First-principles data

formula	symmetry	expt.	theory	remark	result
BaBr2Cl4	I422	-	r²SCAN	without LO-TO splitting	maximum zone-center phonon frequency (no LO-TO splitting) 266 cm^-1
BaIn4Sn4	I4/mmm, tetragonal	-	r2SCAN+rVV10	-	solar-weighted absorptance of a planar surface 29 %; negative of the ratio of the real to the imaginary part of the permittivity at 633 nm 0.30; reflectance (633 nm) 70 %; T_vis (daylight, 10 nm thick film) 10 %; absolute reflectance anisotropy between polarizations at 633 nm 6 points; median-to-maximum ratio of the plasma frequencies along the three principal axes 1
PbTiO3	Amm2, orthorhombic	-	HSE	-	calculated band gap 3.29 eV
CsLi2BaCl5	P4/mmm, tetragonal	-	r2SCAN+rVV10	-	E_form -2.47 eV/atom
IrSe2	Pa-3	IrSe2 (Pnma): volume 19.35 Å³/atom (diffraction)	r²SCAN	-	mean atomic volume 18.5 Å³ per atom
LaNiSi	I41md, tetragonal	-	phonons alone in r2SCAN, at 300 K	-	electronic mean free path ℓ at T = 300 K calculated with r²SCAN 2.3 nm
Sc3PbC	Pm-3m, cubic	-	r²SCAN	-	ρph(300 K) along the best-conducting direction (r2SCAN) 25.82 uOhm cm; r2SCAN electrical resistivity anisotropy ratio (max/min) 1; phonon contribution to the resistivity at 77 K (Ziman formula, r2SCAN meta-GGA) 2.37 uOhm cm; r2SCAN phonon-limited TCR at 300 K 0.41 % per K; Drude momentum relaxation time at T = 300 K calculated with r²SCAN 22.0 fs; intraband plasma energy at the r2SCAN level 2.94 eV
Sr2CaMgSn2	P-4m2, tetragonal	-	r²SCAN	-	D_calc 3.99 g/cm³; formation energy with respect to competing phases 25 meV per atom; atomisation energy per atom 3.03 eV/atom
Ti2ReB6	P-6m2, hexagonal	-	r²SCAN	-	calculated band gap 0.00 eV
BaRuP	P4/nmm, tetragonal	-	optB86b-vdW	-	mean atomic volume 26.4 Å³ per atom
Sm2Ti2O7	P21	-	r²SCAN	-	maximum longitudinal piezoelectric stress coefficient 1.89 C m⁻²; d33,max 7.3 pC/N; maximum longitudinal piezoelectric voltage coefficient 24.8 mV m/N; largest shear piezoelectric strain constant 7.3 pC/N; hydrostatic charge constant (dh) 6.2 pC/N; maximum electromechanical coupling coefficient k_t² 4.2 %
Sr2InN	Cmcm	-	rev-vdW-DF2	-	magnetic moment 0.00 μB/atom